Simulation summary

HSE06 hybrid DFT predicts that Ga2O6Zn3 [Cm] has a calculated band gap of 2.58 eV.

HSEsol predicts that GeO6Si2 [C222] has a calculated band gap of 6.50 eV.

HSE06 hybrid DFT gives xenotime O4PY a calculated band gap of 7.96 eV. Measurements on it find an optical gap of 8.55 eV (powder, 7 K, exciton peak in VUV luminescence excitation spectrum).

DFT (PBEsol) gives tetragonal BaFe2As2 [I4/mmm] a calculated band gap of 0.00 eV. In experiments on BaFe2As2 (phase not stated), the band gap is 0 eV (a metal, no gap).

HSE06 hybrid DFT predicts that a sheet of α-V2O5 [Pmmn] (1 layer) has a calculated band gap of 3.58 eV. Experiment gives bulk V2O5 (orthorhombic layered (Pmmn)) an optical gap of 2.3 eV (single crystal, 300 K, transmission EELS).

HSE06@PBE predicts that GeO8Si2Sn [Pm] has a calculated band gap of 4.20 eV.

DFT (PBEsol) gives N2OTi2 [Cmc2_1] a calculated band gap of 2.12 eV.

DFT (PBE) predicts that the Cs2NiO2 (110) surface [I4/mmm] (thickness t = 12.3 Å) has a calculated band gap of 1.16 eV.

DFT (PBEsol) predicts that N7Sc4Y3 [C2/m] has a calculated band gap of 0.00 eV.

r2SCAN meta-GGA gives the (100) surface of AgCuNiSn [Pmn21] (8.9 Å film) a calculated band gap of 0.00 eV.

HSE06@PBE gives α-CdO4S a calculated band gap of 4.89 eV.

HSE06@PBE predicts that the AsGa3P2 (100) surface [Cmc2_1] (thickness t = 11.6 Å) has a calculated band gap of 2.02 eV.

PBEsol+D3(BJ) predicts that S [Pm-3m] has a calculated band gap of 0.00 eV. Experimentally, S (Fddd) has a band gap of 2.65 eV (298 K).

r2SCAN meta-GGA predicts that In5GaP6 [Pm] has a calculated band gap of 1.22 eV.

DFT (PBEsol) gives ordered Al0.75In0.25N [Pmmm] a calculated band gap of 2.55 eV.

HSE06@PBE gives a 2D sheet of OSn [Pmn2_1] (1L nanosheet) a calculated band gap of 3.35 eV. Experiment gives OSn (P4/nmm) an optical gap of 4.2 eV (nanostructure, 1 layer, electron energy-loss onset).